Relaxed structures from a DFT study of interstitial Ni in Bi2Te3 (R-3m)

They can include metastable forms and reference structures, such as a clean host or a free molecule. Learned potentials proposed many of the starting structures, and made any amorphous part.

A periodic cell (Bi20NiTe30, charge +2), relaxed in r2SCAN+rVV10 with forces of up to 0.21 eV/Å left:
51
Lattice="-10.9873 3.8061 0 -2.1975 6.3435 -10.4599 -2.1975 -8.8809 -10.4599" pbc="T T T"
Te -4.407 -2.514 -20.881
Bi -8.767 -0.02 -18.867
Bi -13.149 -0.052 -18.848
Te -10.974 -1.327 -17.118
Te -6.587 -1.313 -17.109
Te -13.204 2.472 -17.126
Te -8.806 2.49 -17.12
Te -13.164 -2.529 -14.3
Te -8.784 -2.526 -14.303
Te -4.383 -2.493 -14.285
Te -10.971 1.294 -14.292
Te -6.606 1.291 -14.257
Te -13.156 5.08 -14.292
Te -8.785 5.087 -14.259
Bi -8.825 -0.035 -12.553
Bi -10.979 -3.815 -12.532
Bi -6.612 -3.775 -12.537
Bi -13.187 0.027 -12.54
Bi -4.412 -0.008 -12.518
Bi -6.684 3.737 -12.48
Bi -10.982 3.765 -12.527
Bi -13.102 7.485 -12.529
Te -8.781 -5.092 -10.468
Te -4.389 -5.076 -10.479
Te -10.997 -1.281 -10.462
Te -6.583 -1.308 -10.466
Te -2.208 -1.299 -10.479
Te -4.381 2.534 -10.45
Te -10.989 6.323 -10.466
Te -6.568 6.338 -10.453
Te -8.832 2.481 -10.435
Bi -2.173 -6.539 -8.519
Bi -6.63 1.279 -8.463
Bi -8.786 -2.585 -8.416
Bi -4.409 -2.544 -8.406
Bi -11.008 1.176 -8.398
Bi -2.201 1.255 -8.392
Bi -4.4 5.03 -8.354
Bi -8.726 5.103 -8.449
Te -8.795 -0.055 -6.676
Te -6.627 3.737 -6.669
Te -4.422 -0.047 -6.594
Te -10.991 3.741 -6.629
Te -2.197 3.738 -6.641
Te -2.241 -3.696 -6.481
Ni -2.2 -1.219 -6.153
Te -8.768 2.55 -3.799
Te -4.384 2.566 -3.836
Te -2.204 -1.298 -3.71
Bi -6.575 1.265 -2.053
Bi -2.22 1.396 -2.074

A periodic cell (Bi20NiTe30, charge +2, atomic moments summing to 1.6 μB), relaxed in r2SCAN+rVV10 with forces of up to 0.21 eV/Å left:
51
Lattice="-10.9873 3.8061 0 -2.1975 6.3435 -10.4599 -2.1975 -8.8809 -10.4599" pbc="T T T"
Te -4.391 -2.53 -20.88
Bi -13.162 -0.057 -18.844
Bi -8.787 -0.023 -18.847
Te -10.987 -1.337 -17.106
Te -6.601 -1.329 -17.113
Te -13.216 2.465 -17.125
Te -8.819 2.487 -17.109
Te -13.152 -2.485 -14.266
Te -8.776 -2.524 -14.299
Te -4.374 -2.494 -14.276
Te -10.97 1.304 -14.281
Te -6.592 1.292 -14.263
Te -13.161 5.096 -14.293
Te -8.776 5.105 -14.26
Bi -8.811 -0.032 -12.554
Bi -11.015 3.803 -12.551
Bi -10.967 -3.806 -12.523
Bi -6.603 -3.789 -12.537
Bi -13.18 0.043 -12.522
Bi -4.417 -0.008 -12.51
Bi -6.678 3.75 -12.493
Bi -13.094 7.518 -12.524
Te -8.784 -5.096 -10.462
Te -4.396 -5.077 -10.467
Te -10.994 -1.286 -10.456
Te -6.6 -1.293 -10.468
Te -2.201 -1.27 -10.462
Te -4.378 2.529 -10.452
Te -10.979 6.316 -10.451
Te -8.807 2.487 -10.427
Te -6.572 6.336 -10.444
Bi -2.199 -6.535 -8.51
Bi -6.694 1.263 -8.51
Bi -8.666 5.108 -8.472
Bi -8.808 -2.59 -8.402
Bi -4.455 -2.582 -8.439
Bi -11.029 1.163 -8.428
Bi -2.211 1.252 -8.401
Bi -4.385 5.016 -8.361
Te -8.814 -0.058 -6.677
Te -6.613 3.725 -6.68
Te -2.267 -3.777 -6.583
Te -4.425 -0.099 -6.605
Te -10.953 3.737 -6.636
Te -2.204 3.737 -6.63
Ni -2.175 -1.244 -6.169
Te -8.758 2.563 -3.8
Te -4.375 2.581 -3.82
Te -2.184 -1.25 -3.653
Bi -2.185 1.411 -2.054
Bi -6.567 1.281 -2.047

A periodic cell (Bi20NiTe30, charge +4, atomic moments summing to 1.7 μB), relaxed in r2SCAN+rVV10 with forces of up to 0.10 eV/Å left:
51
Lattice="-10.9873 3.8061 0 -2.1975 6.3435 -10.4599 -2.1975 -8.8809 -10.4599" pbc="T T T"
Te -4.397 -2.506 -20.874
Bi -13.144 -0.015 -18.865
Bi -8.736 -0.033 -18.833
Te -10.955 -1.274 -17.084
Te -6.586 -1.308 -17.093
Te -13.175 2.519 -17.143
Te -13.208 -2.526 -14.306
Te -8.812 -2.489 -14.299
Te -4.398 -2.477 -14.301
Te -11.007 1.281 -14.327
Te -8.669 5.03 -14.306
Te -13.158 5.092 -14.297
Te -6.6 1.394 -14.219
Bi -6.616 -3.765 -12.576
Bi -13.241 0.006 -12.605
Bi -8.892 -0.005 -12.553
Bi -10.973 3.766 -12.6
Bi -11.021 -3.788 -12.52
Bi -4.358 0.014 -12.504
Bi -13.164 7.53 -12.521
Bi -6.599 3.808 -12.331
Te -8.78 -5.105 -10.513
Te -4.406 -5.126 -10.54
Te -6.596 -1.256 -10.508
Te -13.149 2.55 -10.538
Te -10.995 6.339 -10.482
Te -10.973 -1.262 -10.442
Te -8.819 2.521 -10.386
Te -4.388 2.526 -10.42
Te -6.578 6.397 -10.387
Bi -4.385 -2.534 -8.592
Bi -2.211 -6.449 -8.451
Bi -8.807 -2.46 -8.408
Bi -6.622 1.254 -8.422
Bi -2.093 1.274 -8.376
Bi -4.365 5.033 -8.351
Bi -10.994 1.311 -8.323
Bi -8.725 5.069 -8.319
Te -4.382 -0.121 -6.703
Te -2.31 -3.756 -6.622
Te -6.509 -3.731 -6.64
Te -8.81 -0.021 -6.632
Te -6.582 3.745 -6.625
Te -10.963 3.797 -6.6
Te -2.166 3.756 -6.628
Ni -4.392 -2.538 -5.231
Te -2.275 -1.343 -3.824
Te -8.797 2.56 -3.78
Te -4.392 2.579 -3.837
Bi -2.243 1.305 -2.095
Bi -6.573 1.378 -2.018

A periodic cell (Bi20NiTe30), relaxed in r2SCAN+rVV10 with forces of up to 0.17 eV/Å left:
51
Lattice="-10.9873 3.8061 0 -2.1975 6.3435 -10.4599 -2.1975 -8.8809 -10.4599" pbc="T T T"
Bi -13.185 -0.019 -18.874
Bi -8.789 0.005 -18.864
Te -11.003 -1.32 -17.148
Te -6.613 -1.309 -17.128
Te -13.233 2.49 -17.147
Te -8.818 2.494 -17.105
Te -13.145 -2.46 -14.275
Te -8.77 -2.493 -14.285
Te -4.371 -2.472 -14.276
Te -10.956 1.318 -14.269
Te -13.163 5.112 -14.279
Te -6.587 1.304 -14.249
Bi -13.166 7.6 -12.573
Bi -6.585 -3.781 -12.542
Bi -10.98 -3.742 -12.485
Bi -13.184 0.043 -12.521
Bi -8.799 -0.011 -12.538
Bi -4.398 0.016 -12.494
Bi -10.975 3.819 -12.511
Bi -6.622 3.793 -12.486
Te -2.2 -8.864 -10.462
Te -8.786 -5.059 -10.465
Te -4.399 -5.082 -10.501
Te -6.582 -1.29 -10.454
Te -2.207 -1.26 -10.461
Te -10.998 -1.242 -10.455
Te -8.796 2.525 -10.457
Te -4.383 2.527 -10.458
Te -6.576 6.349 -10.455
Te -10.999 6.355 -10.497
Bi -2.206 -6.411 -8.495
Bi -6.625 1.245 -8.461
Bi -8.76 5.091 -8.495
Bi -8.808 -2.523 -8.384
Bi -2.191 1.232 -8.367
Bi -4.4 5.054 -8.385
Bi -4.358 -2.554 -8.347
Bi -11.114 1.321 -8.244
Te -6.639 3.754 -6.708
Te -2.209 3.764 -6.652
Te -4.362 -0.075 -6.592
Te -8.826 -0.03 -6.633
Te -2.27 -3.908 -6.492
Ni -2.113 -1.369 -6.45
Te -10.988 3.843 -6.542
Te -2.2 -1.263 -3.861
Te -6.565 -1.224 -3.794
Te -8.76 2.599 -3.795
Te -4.377 2.599 -3.829
Bi -6.59 1.302 -2.063
Bi -2.186 1.314 -2.118

A periodic cell (Bi20NiTe30, atomic moments summing to 1.6 μB), relaxed in r2SCAN+rVV10 with forces of up to 0.21 eV/Å left:
51
Lattice="-10.9873 3.8061 0 -2.1975 6.3435 -10.4599 -2.1975 -8.8809 -10.4599" pbc="T T T"
Bi -13.169 -0.027 -18.874
Bi -8.768 -0.007 -18.866
Te -10.985 -1.324 -17.151
Te -6.585 -1.32 -17.138
Te -13.219 2.478 -17.137
Te -8.831 2.499 -17.119
Te -13.15 -2.49 -14.269
Te -8.773 -2.51 -14.276
Te -4.374 -2.517 -14.276
Te -10.977 1.29 -14.269
Te -6.613 1.292 -14.254
Te -13.179 5.093 -14.282
Te -8.784 5.104 -14.26
Bi -10.98 -3.781 -12.506
Bi -6.582 -3.786 -12.532
Bi -13.191 0.049 -12.51
Bi -8.83 -0.026 -12.522
Bi -4.389 0.028 -12.53
Bi -11.018 3.818 -12.541
Bi -6.668 3.756 -12.496
Bi -13.129 7.653 -12.482
Te -8.783 -5.08 -10.466
Te -4.394 -5.081 -10.478
Te -6.595 -1.281 -10.46
Te -2.219 -1.269 -10.464
Te -8.838 2.511 -10.454
Te -4.382 2.527 -10.473
Te -10.983 6.337 -10.484
Te -6.552 6.352 -10.466
Te -11.01 -1.264 -10.442
Bi -6.646 1.269 -8.493
Bi -8.712 5.117 -8.522
Bi -2.198 -6.468 -8.441
Bi -4.43 -2.593 -8.432
Bi -8.817 -2.549 -8.415
Bi -2.192 1.259 -8.409
Bi -4.388 5.029 -8.406
Bi -11.073 1.268 -8.308
Te -4.439 -0.07 -6.667
Te -8.819 -0.036 -6.667
Te -6.619 3.763 -6.712
Te -2.205 3.768 -6.661
Te -10.909 3.851 -6.606
Te -2.275 -3.673 -6.485
Ni -2.102 -1.162 -6.234
Te -8.747 2.574 -3.798
Te -4.363 2.582 -3.818
Te -2.205 -1.261 -3.725
Bi -6.572 1.293 -2.063
Bi -2.158 1.351 -2.071
Te -10.983 3.8 -0.013

A periodic cell (Bi20NiTe30, charge -2), relaxed in r2SCAN+rVV10 with forces of up to 0.28 eV/Å left:
51
Lattice="-10.9873 3.8061 0 -2.1975 6.3435 -10.4599 -2.1975 -8.8809 -10.4599" pbc="T T T"
Bi -8.752 0.011 -18.867
Bi -13.194 -0.03 -18.841
Te -10.974 -1.319 -17.162
Te -6.576 -1.322 -17.161
Te -13.237 2.516 -17.128
Te -8.764 -2.537 -14.256
Te -4.376 -2.539 -14.3
Te -10.986 1.303 -14.257
Te -6.65 1.308 -14.257
Te -13.182 5.122 -14.286
Te -13.149 -2.561 -14.243
Te -8.769 5.123 -14.233
Bi -4.401 0.031 -12.57
Bi -11.019 3.857 -12.55
Bi -10.98 -3.753 -12.454
Bi -6.563 -3.827 -12.525
Bi -8.84 -0.022 -12.519
Bi -13.211 0.06 -12.531
Bi -6.627 3.76 -12.477
Bi -13.204 7.723 -12.482
Te -4.382 -5.119 -10.506
Te -6.601 -1.282 -10.477
Te -2.255 -1.286 -10.536
Te -11.037 -1.222 -10.451
Te -8.816 2.528 -10.476
Te -4.356 2.471 -10.483
Te -11.006 6.352 -10.483
Te -8.783 -5.074 -10.445
Te -13.175 -5.048 -10.446
Te -6.552 6.35 -10.441
Bi -6.636 1.23 -8.487
Bi -8.744 5.107 -8.504
Bi -2.194 -6.389 -8.4
Bi -4.408 -2.61 -8.44
Bi -8.848 -2.49 -8.415
Bi -4.365 4.99 -8.398
Bi -2.119 1.083 -8.307
Bi -11.184 1.455 -8.243
Te -6.665 -3.809 -6.673
Te -4.402 -0.132 -6.656
Te -8.852 0.01 -6.683
Te -6.615 3.75 -6.729
Te -2.207 3.751 -6.65
Te -2.298 -3.716 -6.538
Ni -1.983 -1.164 -6.481
Te -10.823 3.946 -6.398
Te -2.227 -1.309 -3.912
Te -4.358 2.547 -3.789
Te -8.738 2.572 -3.752
Bi -2.129 1.232 -2.113
Bi -6.589 1.282 -2.012

A periodic cell (Bi20NiTe30, charge -2, atomic moments summing to 1.3 μB), relaxed in r2SCAN+rVV10:
51
Lattice="-10.9873 3.8061 0 -2.1975 6.3435 -10.4599 -2.1975 -8.8809 -10.4599" pbc="T T T"
Bi -13.182 -0.016 -18.886
Bi -8.77 0.032 -18.832
Te -10.98 -1.3 -17.121
Te -6.603 -1.305 -17.095
Te -13.199 2.498 -17.112
Te -13.188 -2.502 -14.264
Te -8.767 -2.486 -14.262
Te -4.375 -2.48 -14.286
Te -10.968 1.304 -14.283
Te -6.587 1.433 -14.329
Te -13.168 5.154 -14.285
Bi -10.968 3.823 -12.582
Bi -10.986 -3.787 -12.498
Bi -6.574 -3.794 -12.53
Bi -13.169 0.005 -12.513
Bi -8.774 0.021 -12.512
Bi -4.392 0.048 -12.548
Bi -13.213 7.688 -12.52
Bi -6.591 3.856 -12.442
Te -8.793 -5.09 -10.49
Te -4.389 -5.12 -10.489
Te -10.979 -1.282 -10.457
Te -6.597 -1.267 -10.475
Te -4.384 2.535 -10.451
Te -13.169 2.553 -10.48
Te -10.991 6.358 -10.468
Te -13.176 -5.056 -10.435
Te -8.8 2.525 -10.447
Te -6.594 6.39 -10.438
Bi -4.388 -2.584 -8.476
Bi -2.185 -6.352 -8.367
Bi -8.756 -2.611 -8.407
Bi -6.59 1.221 -8.38
Bi -2.203 1.251 -8.414
Bi -8.8 5.072 -8.411
Bi -4.409 5.064 -8.394
Bi -11 1.254 -8.345
Te -2.216 3.756 -6.661
Te -4.391 -0.155 -6.598
Te -8.8 -0.075 -6.641
Te -6.608 3.747 -6.642
Te -10.999 3.77 -6.639
Te -2.303 -3.757 -6.527
Te -6.466 -3.743 -6.501
Ni -4.383 -2.543 -5.254
Te -2.318 -1.332 -3.966
Te -6.473 -1.324 -3.94
Te -8.77 2.58 -3.809
Te -4.381 2.576 -3.828
Bi -2.213 1.239 -2.094
Bi -6.6 1.275 -2.102

A periodic cell (Bi20NiTe30, charge -1, atomic moments summing to 0.7 μB), relaxed in r2SCAN+rVV10 with forces of up to 0.16 eV/Å left:
51
Lattice="-10.9873 3.8061 0 -2.1975 6.3435 -10.4599 -2.1975 -8.8809 -10.4599" pbc="T T T"
Bi -13.2 -0.035 -18.873
Bi -8.777 0.005 -18.866
Te -10.993 -1.319 -17.156
Te -6.594 -1.315 -17.145
Te -13.234 2.494 -17.141
Te -13.152 -2.494 -14.262
Te -8.775 -2.514 -14.278
Te -4.375 -2.495 -14.284
Te -10.978 1.303 -14.27
Te -6.62 1.308 -14.254
Te -13.177 5.117 -14.282
Te -8.769 5.111 -14.249
Bi -10.987 -3.752 -12.472
Bi -6.58 -3.801 -12.539
Bi -8.827 -0.019 -12.534
Bi -4.401 0.036 -12.525
Bi -13.199 0.054 -12.515
Bi -10.997 3.834 -12.536
Bi -6.621 3.771 -12.473
Bi -13.179 7.659 -12.513
Te -13.184 -5.071 -10.465
Te -8.789 -5.069 -10.459
Te -4.399 -5.094 -10.495
Te -6.601 -1.283 -10.467
Te -2.23 -1.259 -10.481
Te -11.021 -1.233 -10.452
Te -8.804 2.525 -10.472
Te -4.371 2.502 -10.459
Te -10.998 6.345 -10.492
Te -6.556 6.349 -10.453
Bi -6.626 1.234 -8.462
Bi -8.736 5.101 -8.511
Bi -2.202 -6.392 -8.434
Bi -4.409 -2.599 -8.433
Bi -8.839 -2.514 -8.406
Bi -4.377 5.021 -8.396
Bi -2.158 1.156 -8.305
Bi -11.129 1.38 -8.244
Te -6.652 -3.835 -6.666
Te -8.842 -0.016 -6.65
Te -6.622 3.754 -6.716
Te -4.384 -0.134 -6.629
Te -2.212 3.754 -6.636
Te -2.298 -3.772 -6.522
Ni -1.993 -1.222 -6.462
Te -10.87 3.9 -6.472
Te -2.198 -1.276 -3.875
Te -8.748 2.58 -3.771
Te -4.372 2.57 -3.816
Bi -2.158 1.276 -2.119
Bi -6.59 1.285 -2.035

A periodic cell (Bi20NiTe30, charge -1, atomic moments summing to 2.2 μB), relaxed in r2SCAN+rVV10 with forces of up to 0.21 eV/Å left:
51
Lattice="-10.9873 3.8061 0 -2.1975 6.3435 -10.4599 -2.1975 -8.8809 -10.4599" pbc="T T T"
Bi -13.198 -0.052 -18.857
Bi -8.793 0.004 -18.865
Te -10.985 -1.306 -17.121
Te -6.593 -1.312 -17.132
Te -13.233 2.498 -17.131
Te -13.148 -2.541 -14.317
Te -8.789 -2.499 -14.306
Te -4.393 -2.495 -14.309
Te -11.014 1.303 -14.313
Te -6.643 1.34 -14.291
Te -13.189 5.162 -14.299
Bi -6.597 -3.815 -12.571
Bi -8.842 0.005 -12.554
Bi -13.224 0.053 -12.558
Bi -4.427 0.056 -12.566
Bi -11.017 3.828 -12.574
Bi -10.97 -3.751 -12.48
Bi -6.624 3.768 -12.458
Bi -13.135 7.628 -12.456
Te -2.275 -1.277 -10.553
Te -4.411 -5.098 -10.505
Te -6.634 -1.268 -10.507
Te -8.803 2.525 -10.467
Te -4.368 2.501 -10.468
Te -10.972 6.31 -10.455
Te -13.178 -5.057 -10.44
Te -8.787 -5.067 -10.45
Te -11.034 -1.198 -10.449
Te -6.558 6.315 -10.401
Bi -2.213 -6.409 -8.456
Bi -4.473 -2.63 -8.538
Bi -6.637 1.231 -8.461
Bi -8.868 -2.504 -8.432
Bi -4.358 5 -8.364
Bi -8.742 5.085 -8.408
Bi -2.138 1.074 -8.332
Bi -11.155 1.429 -8.338
Te -6.664 -3.818 -6.693
Te -8.875 0.02 -6.691
Te -6.587 3.718 -6.668
Te -2.279 -3.679 -6.599
Te -4.344 -0.183 -6.641
Te -2.184 3.696 -6.634
Ni -1.899 -1.124 -6.371
Te -10.759 3.939 -6.175
Te -2.174 -1.276 -3.807
Te -6.6 -1.218 -3.807
Te -4.369 2.548 -3.83
Te -8.717 2.574 -3.737
Bi -2.167 1.282 -2.118
Bi -6.569 1.252 -2.012

A periodic cell (Bi20NiTe30, charge +1, atomic moments summing to 0.8 μB), relaxed in r2SCAN+rVV10 with forces of up to 0.13 eV/Å left:
51
Lattice="-10.9873 3.8061 0 -2.1975 6.3435 -10.4599 -2.1975 -8.8809 -10.4599" pbc="T T T"
Te -4.392 -2.521 -20.891
Bi -13.167 -0.05 -18.853
Bi -8.785 -0.028 -18.86
Te -10.991 -1.337 -17.122
Te -6.596 -1.324 -17.123
Te -13.213 2.471 -17.132
Te -8.816 2.482 -17.11
Te -13.152 -2.5 -14.277
Te -8.768 -2.518 -14.297
Te -4.375 -2.495 -14.276
Te -10.968 1.302 -14.275
Te -6.586 1.299 -14.256
Te -13.16 5.091 -14.281
Te -8.776 5.097 -14.249
Bi -10.971 -3.796 -12.526
Bi -6.596 -3.789 -12.532
Bi -13.184 0.022 -12.524
Bi -8.805 -0.026 -12.546
Bi -4.403 -0.008 -12.507
Bi -10.982 3.784 -12.514
Bi -6.654 3.762 -12.48
Bi -13.122 7.521 -12.531
Te -8.783 -5.089 -10.464
Te -4.395 -5.079 -10.475
Te -10.991 -1.279 -10.462
Te -6.588 -1.295 -10.463
Te -2.21 -1.285 -10.462
Te -4.383 2.53 -10.457
Te -10.986 6.325 -10.465
Te -6.568 6.334 -10.452
Te -8.83 2.495 -10.445
Bi -2.19 -6.509 -8.516
Bi -6.634 1.261 -8.48
Bi -8.745 5.081 -8.467
Bi -8.795 -2.577 -8.407
Bi -4.417 -2.567 -8.398
Bi -11.022 1.201 -8.385
Bi -2.201 1.243 -8.394
Bi -4.401 5.026 -8.374
Te -8.801 -0.053 -6.672
Te -6.627 3.737 -6.687
Te -2.247 -3.798 -6.562
Te -4.436 -0.07 -6.615
Te -10.985 3.741 -6.625
Te -2.206 3.741 -6.642
Ni -2.201 -1.271 -6.198
Te -8.762 2.561 -3.789
Te -4.374 2.576 -3.819
Te -2.195 -1.27 -3.702
Bi -6.573 1.275 -2.05
Bi -2.199 1.368 -2.055

A periodic cell (Bi20NiTe30, charge +3, atomic moments summing to 0.9 μB), relaxed in r2SCAN+rVV10 with forces of up to 0.17 eV/Å left:
51
Lattice="-10.9873 3.8061 0 -2.1975 6.3435 -10.4599 -2.1975 -8.8809 -10.4599" pbc="T T T"
Te -4.395 -2.524 -20.872
Bi -13.147 -0.058 -18.84
Bi -8.767 -0.018 -18.849
Te -10.968 -1.327 -17.104
Te -6.59 -1.327 -17.105
Te -13.203 2.47 -17.128
Te -8.804 2.496 -17.111
Te -13.166 -2.502 -14.276
Te -8.789 -2.529 -14.299
Te -4.385 -2.498 -14.286
Te -10.981 1.295 -14.286
Te -6.608 1.285 -14.267
Te -13.166 5.087 -14.3
Te -8.788 5.092 -14.271
Bi -8.827 -0.035 -12.555
Bi -11.024 3.79 -12.56
Bi -10.982 -3.82 -12.531
Bi -6.615 -3.781 -12.538
Bi -13.195 0.045 -12.53
Bi -4.428 -0.011 -12.518
Bi -6.699 3.736 -12.502
Bi -13.098 7.501 -12.533
Te -8.782 -5.1 -10.466
Te -4.397 -5.073 -10.468
Te -10.998 -1.288 -10.454
Te -6.592 -1.305 -10.47
Te -2.2 -1.285 -10.472
Te -10.983 6.316 -10.452
Te -8.809 2.481 -10.422
Te -4.375 2.528 -10.45
Te -6.575 6.338 -10.442
Bi -2.187 -6.548 -8.515
Bi -6.686 1.276 -8.505
Bi -8.66 5.121 -8.459
Bi -8.792 -2.591 -8.408
Bi -4.439 -2.569 -8.432
Bi -11.013 1.153 -8.436
Bi -2.201 1.258 -8.395
Bi -4.377 5.021 -8.35
Te -8.804 -0.056 -6.68
Te -6.606 3.728 -6.675
Te -4.422 -0.083 -6.591
Te -10.95 3.734 -6.623
Te -2.193 3.737 -6.628
Te -2.248 -3.717 -6.543
Ni -2.178 -1.209 -6.145
Te -8.768 2.553 -3.81
Te -4.381 2.575 -3.826
Te -2.199 -1.258 -3.654
Bi -6.574 1.272 -2.055
Bi -2.199 1.419 -2.057

A periodic cell (Bi20NiTe30, charge +3, atomic moments summing to 2.2 μB), relaxed in r2SCAN+rVV10 with forces of up to 0.18 eV/Å left:
51
Lattice="-10.9873 3.8061 0 -2.1975 6.3435 -10.4599 -2.1975 -8.8809 -10.4599" pbc="T T T"
Te -4.385 -2.532 -20.866
Bi -13.16 -0.049 -18.837
Bi -8.777 -0.027 -18.828
Te -10.982 -1.343 -17.094
Te -6.593 -1.327 -17.107
Te -13.209 2.465 -17.125
Te -8.806 2.494 -17.099
Te -13.157 -2.504 -14.276
Te -8.773 -2.529 -14.303
Te -4.385 -2.501 -14.278
Te -10.976 1.293 -14.298
Te -6.592 1.295 -14.28
Te -13.174 5.1 -14.298
Te -8.78 5.103 -14.275
Bi -8.814 -0.024 -12.572
Bi -11.03 3.815 -12.572
Bi -10.969 -3.81 -12.537
Bi -6.604 -3.798 -12.535
Bi -4.424 -0.016 -12.517
Bi -13.19 0.051 -12.532
Bi -6.689 3.746 -12.502
Bi -13.102 7.521 -12.517
Te -8.785 -5.1 -10.462
Te -4.4 -5.07 -10.46
Te -6.6 -1.291 -10.469
Te -2.201 -1.282 -10.472
Te -4.381 2.532 -10.453
Te -10.975 6.293 -10.455
Te -10.988 -1.292 -10.449
Te -8.804 2.486 -10.434
Te -6.575 6.338 -10.434
Bi -2.203 -6.528 -8.508
Bi -6.692 1.262 -8.516
Bi -8.658 5.106 -8.459
Bi -8.8 -2.582 -8.391
Bi -4.446 -2.584 -8.446
Bi -11.028 1.168 -8.445
Bi -2.214 1.262 -8.405
Bi -4.376 5.008 -8.353
Te -8.815 -0.051 -6.675
Te -6.608 3.726 -6.67
Te -2.249 -3.748 -6.581
Te -4.43 -0.088 -6.606
Te -10.961 3.733 -6.619
Te -2.194 3.736 -6.628
Ni -2.185 -1.215 -6.156
Te -8.759 2.551 -3.804
Te -4.375 2.573 -3.813
Te -2.19 -1.25 -3.641
Bi -2.174 1.4 -2.051
Bi -6.569 1.279 -2.043

A periodic cell (Bi20NiTe30, charge +2, atomic moments summing to 1.6 μB), relaxed in r2SCAN+rVV10 with forces of up to 0.32 eV/Å left:
51
Lattice="-10.9873 3.8061 0 -2.1975 6.3435 -10.4599 -2.1975 -8.8809 -10.4599" pbc="T T T"
Bi -8.885 -0.02 -18.993
Bi -13.232 -0.127 -18.88
Te -11.002 -1.339 -17.15
Te -8.807 2.438 -17.15
Te -6.607 -1.404 -17.078
Te -13.107 2.475 -17.117
Ni -4.319 -2.527 -16.637
Te -13.156 -2.547 -14.307
Te -8.762 -2.532 -14.258
Te -10.944 1.271 -14.262
Te -6.558 1.29 -14.289
Te -13.137 5.109 -14.269
Te -8.769 5.069 -14.305
Te -4.363 -2.552 -14.089
Bi -11.015 -3.83 -12.564
Bi -6.597 3.796 -12.551
Bi -6.674 -3.889 -12.495
Bi -13.075 -0.128 -12.536
Bi -8.751 -0.006 -12.506
Bi -4.366 0.122 -12.529
Bi -10.954 3.783 -12.524
Bi -13.17 7.631 -12.519
Te -4.36 -5.105 -10.456
Te -10.964 -1.319 -10.459
Te -6.549 -1.295 -10.46
Te -8.773 2.495 -10.465
Te -4.391 2.507 -10.481
Te -10.979 6.311 -10.456
Te -6.599 6.298 -10.481
Te -13.178 10.125 -10.462
Te -8.79 -5.145 -10.435
Te -13.169 2.52 -10.425
Bi -8.646 -2.511 -8.496
Bi -2.193 1.046 -8.526
Bi -4.462 5.007 -8.461
Bi -2.214 -6.375 -8.417
Bi -4.381 -2.627 -8.363
Bi -10.952 1.181 -8.391
Bi -6.578 1.22 -8.389
Bi -8.809 5.002 -8.399
Te -8.772 -0.086 -6.656
Te -4.391 -0.089 -6.66
Te -11.014 3.706 -6.675
Te -6.615 3.73 -6.66
Te -2.194 -3.896 -6.634
Te -2.274 3.803 -6.601
Te -2.161 -1.248 -3.812
Te -4.382 2.535 -3.806
Te -8.768 2.551 -3.829
Bi -6.611 1.212 -2.109
Bi -2.215 1.233 -2.046

A periodic cell (Bi20NiTe30, charge +2, atomic moments summing to 1.7 μB), relaxed in r2SCAN+rVV10:
51
Lattice="-10.9873 3.8061 0 -2.1975 6.3435 -10.4599 -2.1975 -8.8809 -10.4599" pbc="T T T"
Te -4.404 -2.516 -20.889
Bi -13.174 -0.021 -18.874
Bi -8.757 -0.047 -18.846
Te -10.994 -1.292 -17.1
Te -6.604 -1.33 -17.102
Te -13.193 2.502 -17.138
Te -13.173 -2.514 -14.288
Te -8.785 -2.478 -14.286
Te -4.366 -2.463 -14.286
Te -10.971 1.309 -14.302
Te -13.134 5.109 -14.286
Te -8.644 5.059 -14.268
Te -6.573 1.424 -14.244
Bi -6.589 -3.758 -12.558
Bi -13.202 0.012 -12.582
Bi -10.958 3.785 -12.564
Bi -10.994 -3.783 -12.509
Bi -8.849 0.01 -12.54
Bi -4.34 0.033 -12.498
Bi -13.151 7.556 -12.522
Bi -6.573 3.821 -12.334
Te -8.775 -5.092 -10.496
Te -4.393 -5.12 -10.523
Te -10.972 -1.262 -10.451
Te -6.604 -1.244 -10.501
Te -13.158 2.559 -10.528
Te -10.996 6.341 -10.476
Te -8.81 2.515 -10.397
Te -4.377 2.517 -10.424
Te -6.59 6.389 -10.404
Bi -4.41 -2.548 -8.589
Bi -2.229 -6.453 -8.45
Bi -8.819 -2.484 -8.409
Bi -6.64 1.239 -8.429
Bi -11.009 1.29 -8.359
Bi -2.134 1.26 -8.389
Bi -4.394 5.031 -8.368
Bi -8.766 5.063 -8.345
Te -6.509 -3.764 -6.66
Te -2.339 -3.788 -6.656
Te -4.403 -0.155 -6.682
Te -8.831 -0.038 -6.643
Te -6.612 3.735 -6.642
Te -2.2 3.748 -6.641
Te -11 3.766 -6.623
Ni -4.377 -2.54 -5.23
Te -2.278 -1.314 -3.811
Te -8.774 2.575 -3.785
Te -4.378 2.604 -3.827
Bi -2.228 1.322 -2.079
Bi -6.554 1.377 -2.019
